Calculated properties

| compound | space group | case | measured | method | remark | result |
|---|---|---|---|---|---|---|
| Ti4CoCu8Al3 | P4/mmm | at 8 GPa | - | PBEsol+DMFT | - | largest long-lived d-shell local moment in the paramagnetic state 0.738 μB; maximum instantaneous local moment of a d shell 1.692 μB; m*/m<sub>band</sub> 1.536 |
| GaAuTe<sub>2</sub> | I-42d, tetragonal | - | - | HSE06 | - | calculated band gap E<sub>g</sub> 0.27 eV |
| In4CuO7 | C2/m | at 4 GPa | - | PBEsol | - | density of states N(E) averaged over approximately E<sub>F</sub> ± 0.4 eV 0.081 states/eV per atom |
| WTi2Mo2C5 | R3m | - | - | LAK | - | density of states N(E) averaged over approximately E<sub>F</sub> ± 0.2 eV 0.456 states/eV per atom |
| NaH<sub>2</sub>I | P2<sub>1</sub>/m, monoclinic | - | - | rev-vdW-DF2 | - | average volume per atom 24.3 Å^3/atom |
| La3Ga4Sn2 | C2/m | - | - | PET-OMat-S (machine-learned potential) | - | average volume per atom 26.2 Å^3/atom |
| V<sub>4</sub>W | I4/m, tetragonal | - | - | HSE06 | - | density of states N(E) averaged over approximately E<sub>F</sub> ± 0.2 eV 0.986 states/eV per atom |
| SnAu<sub>2</sub>Sb | P4/mmm, tetragonal | +0.8% [110] uniaxial strain | - | MS-PBEl | - | average volume per atom 22.8 Å^3/atom |
| SrSi4O9 | P-6c2 | - | - | GW (G₀W₀@PBEsol) | - | calculated band gap E<sub>g</sub> 6.93 eV |
| TiIr | P4/mmm | +1.6% uniaxial strain along [110] | - | SevenNet-0 (machine-learned potential) | - | ΔE vs. the undeformed cell 1.303 meV per atom; axial stress under uniaxial loading (tensile positive) 1.709 GPa |
| HSbS2 | C2/m | - | - | rev-vdW-DF2 | without LO-TO splitting | maximum zone-center phonon frequency (no LO-TO splitting) 2483 1/cm |
| Co2NiIn | P4/mmm | - | - | MACE-MPA-0 (machine-learned potential) | doubtful: it relaxed to a cell whose proportions differ from the given one's by over 8% | elastic stiffness c44 98.70 GPa; Poisson's ratio (Hill) 0.325 |
| BiIn<sub>2</sub>Cu | R3m, rhombohedral | +1.2% isotropic strain within the (0001) plane | - | r2SCAN-L | - | density of states N(E) averaged over approximately E<sub>F</sub> ± 0.2 eV 0.431 states/eV per atom; mean Fermi speed 8.962 10⁵ m/s |
| CdSiN<sub>2</sub> | I-42d, tetragonal | +2.4% isotropic strain within the (001) plane | - | r2SCAN | - | orientationally averaged effective hole mass (harmonic average) 1.313 m_e; ΔE vs. the undeformed cell 8.557 meV per atom; mean in-plane stress σ<sub>∥</sub> (positive = tensile) 4.819 GPa |
| L12 PtFe<sub>3</sub> | Pm-3m, cubic | (111)-plane biaxial strain: +1%, cell clamped out of plane | - | OFR2 | - | calculated band gap E<sub>g</sub> 0.00 eV |
| GaYN2 | P-3m1 | - | - | rev-vdW-DF2 | - | calculated band gap E<sub>g</sub> 1.08 eV |
| Ni9AuSn2 | P4/mmm | - | - | PBEsol | - | magnetic moment 0.13 Bohr magnetons per atom |
| MnIr<sub>4</sub> | C2/m, monoclinic | P = 8 GPa | - | LDA | - | density of states N(E) averaged over approximately E<sub>F</sub> ± 0.4 eV 0.938 states/eV per atom; largest on-site spin moment 1.704 μB |
| PbNi<sub>9</sub>Fe<sub>2</sub> | P4/mmm, tetragonal | with the lattice vectors of Fe<sub>2</sub>Ni<sub>9</sub>Ge | - | PBEsol | - | elastic stiffness c13 223.8 GPa; elastic stiffness c33 348.9 GPa; elastic stiffness c44 133.0 GPa; largest on-site spin moment 2.798 μB; Poisson's ratio (Hill) 0.327; longitudinal sound speed in the polycrystalline material 6.164 km/s |
| ZrLaN<sub>2</sub> | R-3m, rhombohedral | +0.75% isotropic strain within the (0001) plane | - | SG4 | - | average volume per atom 14.3 Å^3/atom |
| Pt<sub>2</sub>VS<sub>6</sub> | R-3, rhombohedral | antiferromagnetic order between adjacent (10-10) planes | - | r2SCAN+rVV10 | doubtful: the cells may differ in a second way, such as a distortion that only some of them made, so their differences needn't come from the stated change | energy relative to the ferromagnetically initialized configuration -46.39 meV per V atom |
| orthorhombic yttrium monoaluminate | - | +3% isotropic strain within the (100) plane | - | LMBJ | doubtful | orientationally averaged effective hole mass (harmonic average) 1.211 m_e |
| Ag2CuAsTe4 | I-4 | - | - | r2SCAN | - | ΔH<sub>f</sub> -0.03 eV/atom |
| Ca<sub>6</sub>SO<sub>2</sub>F<sub>6</sub> | P-31m, trigonal | - | - | r2SCAN+D3(BJ)-ATM | without LO-TO splitting | maximum zone-center phonon frequency (no LO-TO splitting) 407 1/cm |
| Al<sub>3</sub>RhCa<sub>4</sub> | Pmm2, orthorhombic | - | - | SevenNet-l3i5 (machine-learned potential) | - | modulus of rigidity (Hill average) 15.62 GPa; polycrystalline Young's modulus (Hill) 41.15 GPa; Poisson's ratio (Hill) 0.317; longitudinal sound speed in the polycrystalline material 4.699 km/s; shear sound speed (polycrystalline) 2.431 km/s; Θ<sub>D</sub> (elastic) 270.0 K |
| Ga2STe2 | Imm2 | -1.5% biaxial strain in the (100) plane | - | r2SCAN | doubtful: two programs disagree under PBEsol | orientationally averaged effective hole mass (harmonic average) 0.323 m_e |
| AuCu3-type uranium trialuminide | - | +1.5% [001] uniaxial strain | unstrained UAl3 (Pm-3m): density = 6.8 g/cm³ (theoretical density) | PBEsol | not the ground state | mass per unit volume 7.002 g/cc; average nearest-neighbor distance 2.972 Å; minimum first-shell distance around U 2.972 Å; maximum distance from U to its first-shell neighbors 3.000 Å; strain averaged over the two transverse directions -0.358 % |
| Hg<sub>2</sub>Zn<sub>2</sub>S<sub>3</sub>Te | Pmmm, orthorhombic | - | - | HSE06 | doubtful: it includes the strain energy of another functional's geometry | ΔH<sub>f</sub> -0.15 eV/atom |
| C<sub>18</sub>H<sub>12</sub>N<sub>6</sub>NiS<sub>4</sub> | P-1, triclinic | - | - | rVV10 | - | calculated E<sub>g</sub>^dir 0.944 eV |
| 10H-carborundum | P3m1, trigonal | - | volume = 10.34 Å³/atom (diffraction) | PET-OMat-S (machine-learned potential) | - | average volume per atom 10.5 Å^3/atom |
| HfZr3O8 | P1 | - | - | PET-OMAD-S (machine-learned potential) | - | average volume per atom 11.1 Å^3/atom |
| Sn<sub>2</sub>Cr | P6<sub>2</sub>22, hexagonal | - | - | optB88-vdW | - | calculated band gap E<sub>g</sub> 0.00 eV |